Simulation summary

LaRh2Zn4 intermetallic (space group P42/mnm, #136) / r2SCAN meta-GGA / volume 17 Å^3/atom
rubidium scandium neptunium oxide (Rb2ScNp3O12) (space group R-3m, #166) / r2SCAN meta-GGA / volume 18 Å^3/atom
barium nickel germanide (BaNiGe) (space group P213, #198) / r2SCAN meta-GGA / volume 24 Å^3/atom [observed: BaNiGe (Pnma): volume = 25.03 Å³/atom (293 K, diffraction)]
barium silver gold antimonide (BaAgAuSb2) (space group I-4m2, #119) / r2SCAN+rVV10 / volume 27 Å^3/atom
K4Mo2O6S2·3H2O (space group C2/c, #15) / r2SCAN meta-GGA / volume 16 Å^3/atom
titanium tantalum antimonide (TiTa2Sb) (space group Ama2, #40) / r2SCAN meta-GGA / volume 18 Å^3/atom
cerium zirconium oxide (Ce4ZrO10) (space group R-3m, #166) / r2SCAN meta-GGA / volume 13 Å^3/atom
potassium lanthanum silver sulfide (KLa2AgS4) (space group Cmcm, #63) / r2SCAN+rVV10 / volume 27 Å^3/atom
FeNi3Pd12 (space group P4/mmm) / r2SCAN meta-GGA / volume 14 Å^3/atom
Y2Pd2Cu intermetallic (space group C2/m, #12) / r2SCAN meta-GGA / volume 20 Å^3/atom
lithium manganese chloride (LiMn2Cl6) (space group P1, #1) / r2SCAN+U / volume 22 Å^3/atom
La2SnSe5 (space group Pbam) / r2SCAN+rVV10 / volume 26 Å^3/atom
LaV3O9 (space group C2221) / r2SCAN meta-GGA / volume 16 Å^3/atom
Sc3Mg8 intermetallic (space group R-3m, #166) / r2SCAN meta-GGA / volume 23 Å^3/atom
YSc2Rh intermetallic (space group Pnma, #62) / r2SCAN meta-GGA / volume 23 Å^3/atom
barium strontium aluminum oxide (BaSr2AlO) (space group P4/mmm, #123) / r2SCAN+rVV10 / volume 29 Å^3/atom
TlBS3 (space group Cc) / r2SCAN meta-GGA / volume 22 Å^3/atom [observed: TlBS3 (P21/c): volume = 21.44 Å³/atom (diffraction)]
PuRhHg (space group Cmcm) / r2SCAN meta-GGA / volume 22 Å^3/atom
SiO2 (space group P6522) / r2SCAN meta-GGA / volume 18 Å^3/atom [observed: SiO2 (P3221): volume = 12.56 Å³/atom (diffraction)]
YHf2Cu6 intermetallic (space group P6/mmm, #191) / r2SCAN meta-GGA / volume 16 Å^3/atom
barium platinum americium oxide (Ba2PtAmO6) (space group C2/m, #12) / r2SCAN meta-GGA / volume 15 Å^3/atom
Ca2NiIr3 (space group R-3m) / r2SCAN meta-GGA / volume 17 Å^3/atom
Ba2SnO2Se2 (space group I4/mmm, #139) / r2SCAN meta-GGA / volume 23 Å^3/atom
Ca6As2ON (space group P4/mmm, #123) / r2SCAN meta-GGA / volume 21 Å^3/atom